Calculations on GeSi7C7Sn (space group P3m1) (-0.5% uniaxial strain along [0001]) with DFT (LDA) yield a density of states within about 0.4 eV of the Fermi energy of 0.136 states/eV per atom, an energy difference ΔE with respect to the unstrained lattice of 0.391 meV atom⁻¹ and a longitudinal stress in uniaxial tension (+) or compression (−) of -2.130 GPa. With DFT (LDA), we obtain for Ga2PAs (space group P3m1) a θ$_{D}$ from elastic constants of 384.6 K. Calculations on a 2D sheet of tantalum disulphide (-1% biaxial strain in its plane) with DFT-PBE yield a wavenumber of the lowest-lying optical phonon at the Brillouin zone centre (negative if imaginary) of 219.9 cm^-1. Calculations on RuCoNi$_{2}$Si$_{8}$ (space group P2/m, #10) (+2.4% biaxial strain in the (001) plane, other dimensions held) with DFT-PBE yield an average nearest-neighbour interatomic distance of 2.375 Å, a shortest center-to-vertex distance in the Ni coordination polyhedron of 2.392 Å and a distance from Ni to its farthest first-shell neighbor of 2.444 Å. With DFT (LDA), we obtain for PbGeO$_{2}$ (space group Cmc2$_{1}$, #36) (on the lattice of SnGeO2) a computed minimum direct band gap of 1.674 eV. Calculations on KLaTi2O6 (space group Amm2) (+3% uniaxial strain along [100], other dimensions held) with DFT-PBEsol yield an energy difference ΔE with respect to the unstrained lattice of 9.982 meV atom⁻¹ and a longitudinal stress in uniaxial tension (+) or compression (−) of 8.982 GPa. Calculations on rock-salt ZnS (space group Fm-3m) with DFT-PBEsol yield a calculated density of 5.125 g/cm³, an average nearest-neighbour interatomic distance of 2.509 Å, a unit-cell parameter a of 5.017 Å and an average nearest-neighbor distance at the 6-coordinate Zn site of 2.509 Å. In the lab, ZnS (α (hexagonal), P63mc) shows a density of 4.09 g/cm³ (theoretical density). Calculations on SrCaRu$_{2}$O$_{6}$ (space group Amm2, #38) (+1.6% uniaxial strain along [001]) with AM05 yield a density of states within about 0.2 eV of the Fermi energy of 0.695 states/eV per atom. Calculations on aluminium with AM05 yield an elastic constant C$_{44}$ of 43.98 GPa, a Poisson's ratio from the Hill-averaged bulk and shear moduli of 0.308, a polycrystalline longitudinal elastic wave velocity v$_{l}$ of 7.041 km/s, a transverse sound velocity v$_{t}$ of the polycrystalline aggregate of 3.707 km/s and a θ$_{D}$ from elastic constants of 488.9 K. In the lab, Al (Fm-3m) shows a C44 of 28 GPa (fcc, single crystal, 300 K, literature measurements), a Poisson's ratio of 0.345 (fcc), a longitudinal speed of sound of 6360 m/s (fcc, 293 K), a transverse speed of sound of 3.08 km/s (polycrystal, 293 K) and a Debye temperature of 398 K (calorimetric, fitted to heat capacity curve). With SevenNet-l3i5 (machine-learned potential), we obtain for Pd$_{3}$NiSi$_{8}$ (space group Cmmm, #65) a Voigt–Reuss–Hill shear modulus of 7.20 GPa and an E$_{VRH}$ of 21.18 GPa. With DFT (LDA), we obtain for GeBi$_{4}$Te$_{7}$ (space group P-3m1, #164) (+1.2% uniaxial strain along [11-20]) an effective mass of electrons of 0.10 mₑ. In the lab, GeBi4Te7 (P-3m1) shows an electron mass of 0.27 m_e (conductivity mass, strongly degenerate n-type, reflectivity). With DFT (LDA), we obtain for LiAuI$_{4}$ (space group P2$_{1}$/c, #14) (+1.5% biaxial strain in the (001) plane) an effective mass of electrons of 0.52 mₑ. Calculations on MnWSb$_{2}$ (space group P-3m1, #164) (at 1.5 GPa) with DFT-PBE (remark: doubtful: the k-mesh, or the interpolation on it, may be too coarse) yield a density of states at the Fermi level of 0.807 states/eV per atom, a ⟨v$_{F}$⟩ of 3.370 10⁵ m/s and a degree of spin polarisation around E$_{F}$ of -0.79 %. With rev-vdW-DF2, we obtain for Ca$_{5}$Ga$_{2}$As$_{6}$ (space group Pbam, #55) (remark: doubtful: it includes the strain energy of another functional's geometry) an enthalpy of formation of -0.99 eV per atom. Calculations on Ga$_{2}$Al$_{3}$P$_{2}$As$_{3}$ (space group R3m, #160) with MACE-MPA-0+D3(BJ) (machine-learned potential) (remark: without LO-TO splitting) yield a highest optical phonon frequency at Γ of 435 cm^-1. Calculations on Cu$_{2}$HgSiTe$_{4}$ (space group Aem2, #39) with DFT (r2SCAN) yield a volume of 28.1 Å³/atom.